| Crystal | Space group | System | Functional | Remark | Result | measured |
|---|---|---|---|---|---|---|
| tetragonal In$_4$AsPSb$_2$ | P$\bar{4}$2m | m/n superlattice, m = 1, n = 1 | PET-MAD-S 1.6 (machine-learned potential) | - | ΔE$_f$ -0.27 eV/atom | - |
| indium(II) sulfide | - | ultrathin sheet, bilayer, 180° twist, S above a hollow site | SevenNet-0+D3(BJ) (machine-learned potential) | - | adhesion energy between the two layers 0.296 J m-2 | - |
| NbOS | - | ultrathin sheet, two monolayers stacked with a 180° twist, oxygen above sulfur | optB86b-vdW | - | DOS near E$_F$ (about ±0.2 eV) 1.196 states/eV per atom | - |
| antifluorite dimagnesium germanide | - | - | r2SCAN | - | ΔE$_f$ -0.35 eV/atom | formation enthalpy = -115 kJ/mol, or -0.399 eV/atom (CaF2 type (C1), 298 K) |
| tetragonal LiSc | P4/nmm | m/n superlattice, m = 4, n = 4 | PBEsol | - | DOS near E$_F$ (about ±0.4 eV) 1.231 states/eV per atom | - |
| tungsten(IV) telluride | - | ultrathin sheet, bilayer, 0° twist, Te atop Te | rev-vdW-DF2 | - | electron affinity (EA) 3.82 eV | - |
| tetragonal PtAu | P4/mmm | m/n superlattice, m = 1, n = 1 | PBEsol | doubtful | DOS near E$_F$ (about ±0.4 eV) 0.848 states/eV per atom | - |
| trigonal CrMoN$_2$ | P$\bar{3}$m1 | - | PBE | doubtful | a 2.797 Å; unit-cell parameter c 5.397 Å; ρ 7.988 g/cm3; mean nearest-neighbour (NN) spacing 2.075 Å; mean interatomic distance between chromium and its 6 nearest neighbouring atoms 2.043 Å | - |
| BaPbTi2O6 | Pmm2 | 1 + 1 superlattice | GLLB-SC | - | m$_e$* 0.94 m0 | - |
| Zn2PI | - | sheet | PBE+D3 | doubtful | electron affinity (EA) 3.27 eV | - |
| moly disulfide | - | ultrathin sheet, 2L, θ = 180°, S atop S | HSEsol | - | calculated E$_g$ (direct) 2.419 eV | - |
| CoNiCu | P3m1 | - | RPBE | - | magnetic moment 0.75 μB per atom | - |
| wurtzite InN | P63mc | - | PET-OMAD-S (machine-learned potential) | - | mean atomic volume 15.5 Å³/atom | volume = 15.39 Å³/atom (diffraction) |
| monoclinic ordered Zr$_{0.5}$Ti$_{0.5}$Si | P2$_1$/m | m/n superlattice, m = 2, n = 2 | PBE | - | calculated energy band gap 0.00 eV | - |
| monoclinic ordered Hf$_{0.5}$Ti$_{0.5}$Si | P2$_1$/m | - | PBE | - | calculated energy band gap 0.00 eV | - |
| iron dibromide | - | ultrathin sheet | rev-vdW-DF2 | - | work function Φ 5.41 eV | - |
| tetragonal ZrTaCN | P4/mmm | - | PBEsol | - | a 3.168 Å; unit-cell parameter c 4.529 Å; ρ 10.90 g/cm3; mean nearest-neighbour (NN) spacing 2.240 Å; mean interatomic distance between nitrogen and its 6 nearest neighbouring atoms 2.248 Å | - |
| bismuth sulphide | - | ultrathin sheet, two monolayers stacked with a 180° twist, sulfur above bismuth | HSE06@PBE | - | calculated energy band gap 1.43 eV | - |
| WS2 | - | sheet | SevenNet-l3i5+D3(BJ) (machine-learned potential) | - | ΔE$_f$ -0.87 eV/atom | - |
| MoN | P63/mmc | - | r2SCAN | - | ΔE$_f$ -0.50 eV/atom | MoN (phase not stated): formation enthalpy = -70 kJ/mol |
| tetragonal Mg$_2$RbAgF$_6$ | P4/mmm | m/n superlattice, m = 1, n = 1 | PBE | doubtful | harmonic mean of the directional hole effective masses 3.073 m0 | - |
| rock-salt barium monotelluride | - | - | PBEsol | - | a 6.959 Å; ρ 5.221 g/cm3; mean nearest-neighbour (NN) spacing 3.480 Å; mean interatomic distance between tellurium and its 6 nearest neighbouring atoms 3.480 Å | a = 6.99 Å (powder, X-ray diffraction), density = 5.13 g/cm³ (298 K) |
| cristobalite-like germanium(IV) selenide | I$\bar{4}$2d | - | revPBE | - | m$_e$* 0.61 m0 | - |
| monoclinic ZrTiSiGe | Pm | - | PBE | - | ΔE$_f$ -0.77 eV/atom | - |
| BaCaZrNbO6 | Amm2 | 2 + 2 superlattice | r2SCAN | - | mean atomic volume 13.9 Å³/atom | - |
| ordered InSe$_{0.5}$S$_{0.5}$ | - | ultrathin sheet, two monolayers stacked with a 180° twist, selenium above sulfur | r2SCAN+D4 | doubtful | valence band maximum below the vacuum level 6.40 eV | - |
| Sn2Si3Ge3 | P21 | 2 + 2 superlattice | PBE | - | ΔE$_f$ 0.09 eV/atom | - |
| monoclinic PdNiGeSi | Pm | - | PET-OMat-S (machine-learned potential) | - | ΔE$_f$ -0.42 eV/atom | - |
| Co2Cu2AlIn | P3m1 | 2 + 2 superlattice | SevenNet-0 (machine-learned potential) | - | mean atomic volume 13.9 Å³/atom | - |
| trigonal BaSrPt$_2$As$_2$ | P$\bar{3}$m1 | - | PET-OMat-S (machine-learned potential) | - | ΔE$_f$ -0.98 eV/atom | - |
| cubic ThBi$_3$ | Pm$\bar{3}$m | - | PBEsol | - | mean atomic volume 29.2 Å³/atom | - |
| trigonal ordered AlAs$_{0.5}$P$_{0.5}$ | P3m1 | m/n superlattice, m = 2, n = 2 | r2SCAN | - | mean atomic volume 21.7 Å³/atom | - |